First-principles data

| Formula | Space group | Case | Method | Remark | Result | experiment |
|---|---|---|---|---|---|---|
| BiIn₂SbTe₆ | Cm | 2D sheet, 2 layers | PBE+D3(BJ) | - | nearest-neighbor distance averaged over all atoms 2.977 Å; thickness excluding van der Waals radii 17.18 Å; average interlayer spacing 9.911 Å | - |
| CoNi | R-3m | (10-10) surface, 3.5 Å film | GGA-PBEsol | - | nearest-neighbor distance averaged over all atoms 2.349 Å; height difference between the highest and lowest nuclei in the film 2.628 Å; minimum atomic pair distance r_min 2.302 Å | - |
| Ga₂AlNP₂ | Imm2 | (100) facet, 3.6 Å film | revPBE | doubtful: it includes the strain energy of another functional's geometry | surface formation energy 0.6 J/m^2 | - |
| Ba₂HF₃ | R3m | (112̄0) facet, 4.4 Å film | PBE0@PBE | - | theoretical min. direct gap 5.072 eV | - |
| In₂GaAsSb₂ | P3m1 | - | GGA-PBE | doubtful | elastic stiffness constant C44 20.77 GPa; polycrystalline Poisson's ratio ν (Hill average) 0.323; Vickers hardness (empirical model) 2.634 GPa; longitudinal wave speed cL in a polycrystal 3.523 km s⁻¹; vt (polycrystal) 1.801 km s⁻¹; θD from elastic constants 189.6 K | - |
| MoCrO4 | Cmmm | (100) surface, 9.7 Å film | PET-OMat-S (machine-learned potential) | not the ground state | surface formation energy 1.8 J/m^2 | - |
| TiO₂ (titanium(IV) oxide) | P3₂21 | (101̄1) facet, 7.8 Å film | HSE | - | theoretical min. direct gap 5.217 eV | bulk TiO2 (anatase, I41/amd): smallest direct gap 3.98 eV (experiment quoted from earlier work) |
| AsSbSe₂Te | R3m | 2D sheet, 1 layer | HSE06@PBE | - | theoretical band gap 1.3 eV | - |
| Sn₃GeS₂Se₆ | - | 2D sheet | r²SCAN | doubtful | electron affinity χ 5.4 eV | - |
| BeBr2 | Ibam | neutral F interstitial, 30-atom cell, Be-rich | r²SCAN | doubtful: it includes the strain energy of another functional's geometry | ΔEf -1.0 eV | - |
| BaPb₃ | R3̄m | - | GGA-PBE | - | electronic DOS in a window of about ±0.4 eV centered on the Fermi energy 0.481 states/eV per atom | - |
| Pd₂Se₂TeS | P2₁ | - | GGA-PBE | doubtful: it relaxed to a cell whose proportions differ from the given one's by over 8% | hole conductivity effective mass (directional harmonic mean) 0.985 m0 | - |